PtMnCu₂S₄ in I4̄2m, #121 by MACE-MPA-0 (machine-learned potential) -> lowest optical phonon at the zone centre (negative if imaginary) 45.73 cm⁻¹
rutile TiO2 in P42/mnm, at 12 GPa by DFT (PBE) -> lowest optical phonon at the zone centre (negative if imaginary) 99.24 cm⁻¹, mean electronic relative permittivity 7.867, long-wavelength refractive index (mean over directions) 2.805; vs expt.: TiO2 (P42/mnm) at ambient pressure: electronic permittivity = 6.34 (average over crystal directions); TiO2 (rutile, P42/mnm) at ambient pressure: refractive index = 2.62 (smaller of the two principal indices)
Sn₂GeC in P3m1, #156 by DFT (PBE) -> lowest optical phonon at the zone centre (negative if imaginary) 45.95 cm⁻¹
zirconium ditelluride, 2D sheet by revPBE -> lowest optical phonon at the zone centre (negative if imaginary) 94.09 cm⁻¹